Simulation summary

- AlGa4N4As in R3m: GGA-PBEsol volume 12.9 Å³ per atom
- CaScS2 (calcium scandium sulfide) in P4/mmm: TM volume 19.8 Å³ per atom
- Zn3CdSe3Te in Cm, uniaxial strain ∥ [001]: -1.5%: LDA volume 24.4 Å³ per atom
- Pt2TaS3Te2Se in Cm: rVV10 volume 22.8 Å³ per atom
- Cu3PtGa4 in P4/mmm: HSE volume 14.2 Å³ per atom
- Sb2Se2Te in R-3m, uniaxial strain ∥ [11-20]: -3%: rVV10 volume 29.7 Å³ per atom [expt.: unstrained Sb2Se2Te (R3m): volume 28.79 Å³/atom (diffraction)]
- LaY3Fe4C4 in I4mm: r²SCAN volume 15.3 Å³ per atom
- La-Sc-Ga compound LaScGa2 in Cmmm: HSE volume 22.6 Å³ per atom
- HfNb3O6 (hafnium niobium oxide) in R-3: r²SCAN volume 14.0 Å³ per atom
- ordered In0.6Al0.4Sb in I-4m2: PBEsol+D3(BJ) volume 31.4 Å³ per atom
- Ni-Al compound NiAl2 in Cmcm: r²SCAN+SOC volume 13.1 Å³ per atom
- 3R-WS2, uniaxial strain ∥ [11-20]: +1.2%: LDA volume 16.9 Å³ per atom [expt.: unstrained WS2 (R3m): volume 17.74 Å³/atom (diffraction)]